Crystal & Symmetry & Case & Theory & Remark & CBM depth below vacuum [eV] & measured \\
\hline
orthorhombic Ag2 Cd1 S2 Se2 Si1(110) slab & Fmm2 & thickness t = 11.3 Å & PBEsol+D3 & - & 4.9 & - \\
Mn3PtS8 & R-3m & sheet, 2 layers & rVV10 & - & 5.9 & - \\
Zr2TiS6 & C2/m & sheet, 1 layer & rVV10 & - & 5.7 & - \\
CaZnAs & C2/m & (010) surface, 10.5 Å film & HSE06 hybrid DFT & - & 2.7 & - \\
orthorhombic Cd1 N2 Si1(010) slab & Pna2$_1$ & thickness t = 13.3 Å & HISS & - & 3.3 & - \\
rhombohedral As3 In5 N1 Sb1(11$\bar{2}$0) slab & R3m & thickness t = 4.2 Å & r²SCAN+SOC & - & 3.7 & - \\
monoclinic Ga2 In2 Se3 Te1 & Pm & atomically thin sheet, 1L nanosheet & HSE06+D3 & doubtful & 4.1 & - \\
Sr2V2O7 & C2/m & (110) surface, 5.9 Å film & r2SCAN meta-GGA & - & 2.6 & - \\
Zn6S5Se & P31m & (10-10) surface, 17.2 Å film & HSE06 hybrid DFT & - & 3.3 & - \\
Ge9C & Imm2 & (100) surface, 7.7 Å film & r²SCAN+D3(BJ) & - & 4.6 & - \\
Ba2SrAl2As4 & C2/m & (010) surface, 4.2 Å film & HSE12s & - & 2.0 & - \\
rhombohedral Be1 K4 P2(11$\bar{2}$0) slab & R$\bar{3}$m & thickness t = 11.0 Å & DFT (PBEsol) & - & 2.0 & - \\
YScO4 & Cm & (010) surface, 7.1 Å film & vdW-DF3-opt1 & - & 1.9 & - \\
rhombohedral Ge1 Sn4 Te5(11$\bar{2}$0) slab & R$\bar{3}$m & thickness t = 8.8 Å & HISS & - & 3.9 & - \\
post-perovskite calcium tin oxide(110) slab & - & thickness t = 9.0 Å & r²SCAN+D3(BJ)-ATM & - & 3.8 & - \\
Mn1 Pt2 Se6 & - & point defect P$_\text{Se}$ (next to 1 Mn and 2 Pt) in a sheet, substituted fraction x = 1/18 & HSE06 hybrid DFT & doubtful & 5.0 & - \\
monoclinic Cl2 Cs1 Cu2 I1(100) slab & P2$_1$/m & thickness t = 14.1 Å & DFT (PBEsol) & - & 2.4 & - \\
orthorhombic strontium zirconium selenide(010) slab & Pnma & thickness t = 3.9 Å & HSE06 hybrid DFT & - & 4.2 & - \\
rhombohedral cesium dibromoiodide(11$\bar{2}$0) slab & R$\bar{3}$m & thickness t = 9.6 Å & r2SCAN meta-GGA & - & 4.0 & - \\
tetragonal Pb2 Se1 Te1(101) slab & I4$_1$/amd & thickness t = 11.2 Å & DFT (PBEsol) & - & 3.8 & - \\
SrInAlGe2 & P3m1 & (11-20) surface, 4.4 Å film & HSE12s & - & 3.5 & - \\
orthorhombic As1 Ca2 Mg1 P1(100) slab & Cmc2$_1$ & thickness t = 8.4 Å & HSE06 hybrid DFT & - & 2.9 & - \\
monoclinic Cu1 F4 Na2(010) slab & P2$_1$/c & thickness t = 4.6 Å & DFT-LDA & - & 4.8 & - \\
CsIF & I4/mmm & (101) surface, 8.5 Å film & r²SCAN+D3(BJ) & - & 2.4 & - \\
hexagonal As1 Cl1 Se1 & P6$_3$mc & atomically thin sheet, 2-layer & HSE06+D3(BJ) & doubtful & 6.3 & - \\
monoclinic N3 Sr2 V1(001) slab & C2/c & thickness t = 6.1 Å & r²SCAN+rVV10 & - & 1.9 & - \\
BiSbSe2Te & P21/m & sheet, 2 layers & rVV10 & - & 5.1 & - \\
cubic potassium astatide(001) slab & Fm$\bar{3}$m & thickness t = 14.4 Å & TM & - & 2.1 & - \\
Ca1 Cl6 Mn1 & - & neutral point defect Va$_\text{Cl}$ in a sheet, periodic cell with 32 atoms & HSE06 hybrid DFT & - & 6.2 & - \\
Be3ZnO4 & I-42m & (100) surface, 4.0 Å film & HSE06 hybrid DFT & doubtful: the cells may differ in a second way, such as a distortion that only some of them made, so their differences needn't come from the stated change & 5.2 & - \\
rhombohedral indium monoselenide & - & atomically thin sheet, 3-layer & rVV10 & - & 5.1 & InSe (layered, R3m): electron affinity 4.45 eV (few layers) \\
rhombohedral K1 Te2 Y1(10$\bar{1}$0) slab & R$\bar{3}$m & thickness t = 5.1 Å & DFT (PBEsol) & - & 3.4 & - \\